Au2In (space group I4/mcm); HSE (remark: doubtful: it includes the strain energy of another functional's geometry); E_form: -0.1 eV per atom
Y2Pd2Ga (space group P4/mbm); r²SCAN; E_form: -0.9 eV per atom
MgTi2Nb (space group P4/mmm); optB88-vdW (remark: doubtful: it includes the strain energy of another functional's geometry); E_form: 0.1 eV per atom
NiSn (space group P63/mmc); r²SCAN; E_form: -0.2 eV per atom; vs lab value: NiSn (phase not stated): formation enthalpy -62.7 kJ/mol (298 K)
ordered Ta0.5Nb2.5S4 (space group Pm); rMS-RPBEl (remark: doubtful: it includes the strain energy of another functional's geometry); E_form: -1.0 eV per atom
germanium phosphide (GeP) (space group R3m); PET-MAD-S 1.6 (machine-learned potential) (remark: doubtful: it includes the strain energy of another functional's geometry); E_form: 0.0 eV per atom; vs lab value: GeP (C2/m): formation enthalpy -21 kJ/mol, or -0.109 eV/atom (298.15 K)
SrPd3CuAg (space group P63/mmc); BEEF-vdW; E_form: -0.4 eV per atom
KMgSbBr2Cl4 (space group C2); HSE; E_form: -1.5 eV per atom
Mg5STe4 (space group I-4m2); r²SCAN; E_form: -1.2 eV per atom
TaSn3S8 (space group C2/m), two-dimensional (2D) nanosheet, 1 layer; r2SCAN+D3(BJ); E_form: -0.7 eV per atom
Ti4AlGeN2 (space group P-6m2); PET-OMat-S (machine-learned potential); E_form: -1.2 eV per atom
NaScBi2O6 (space group R3); SCAN (remark: doubtful: it includes the strain energy of another functional's geometry); E_form: -1.9 eV per atom
Ti4FeZn (space group P4/mmm); MS0 (remark: doubtful: it includes the strain energy of another functional's geometry); E_form: -0.3 eV per atom
CeRh2Ge2 (space group I4/mmm); r²SCAN (remark: doubtful: it includes the strain energy of another functional's geometry); E_form: -0.9 eV per atom
CoCu7 (space group P21/m); GGA-PBEsol; E_form: 0.1 eV per atom
dihafnium sulfide (Hf2S) (space group P63/mmc); HSE (remark: doubtful: it includes the strain energy of another functional's geometry); E_form: -1.2 eV per atom
La5TlS4 (space group I4/m); GGA-PBEsol; E_form: -1.8 eV per atom
Ba2SrV2O8 (space group R-3m); LAK (remark: doubtful: it includes the strain energy of another functional's geometry); E_form: -3.2 eV per atom
Ca2PdH4 (space group I4/mmm); GGA-PBEsol; E_form: -0.6 eV per atom
Ta3Nb4CN6 (space group I4mm); MACE-MPA-0 (machine-learned potential); E_form: -0.9 eV per atom
Nb5C2 (space group C2/c); PET-OMAD-S (machine-learned potential); E_form: -0.4 eV per atom
BaSr3Pd2Ag6Ga8 (space group Fmm2); r²SCAN; E_form: -0.4 eV per atom
Fe8Sn (space group I4/mmm); PET-OMat-S (machine-learned potential); E_form: 0.1 eV per atom
ordered Hf0.25Ti0.75Se2 (space group P-3m1); DFT-LDA (remark: doubtful: it includes the strain energy of another functional's geometry); E_form: -1.2 eV per atom
Sc8Ir2CuAu3In2 (space group Pm); SevenNet-l3i5 (machine-learned potential); E_form: -0.7 eV per atom
Ba5Zn4Ga (space group P4/mmm); PET-MAD-S 1.6 (machine-learned potential); E_form: -0.2 eV per atom
Ga8TeSe3S4 (space group Cm); rVV10; E_form: -0.6 eV per atom
B20 PtAl (space group P213); r2SCAN+rVV10; E_form: -1.1 eV per atom; vs lab value: formation enthalpy -199.9 kJ/mol, or -1.036 eV/atom (quoted from the de Boer and Pretorius compilations)
HfTiSe3Te (space group Pm), two-dimensional (2D) nanosheet, 1 layer; SevenNet-0 (machine-learned potential) (remark: doubtful: it includes the strain energy of another functional's geometry); E_form: -1.1 eV per atom
yttrium niobate (YNbO4) (space group I41/amd); BEEF-vdW (remark: doubtful: it includes the strain energy of another functional's geometry); E_form: -3.2 eV per atom
ordered In2Se0.5S0.5 (space group C2/m); PET-OMAD-S (machine-learned potential); E_form: -0.3 eV per atom
Zr3Ti4As4 (space group Immm); optB88-vdW (remark: doubtful: it includes the strain energy of another functional's geometry); E_form: -0.9 eV per atom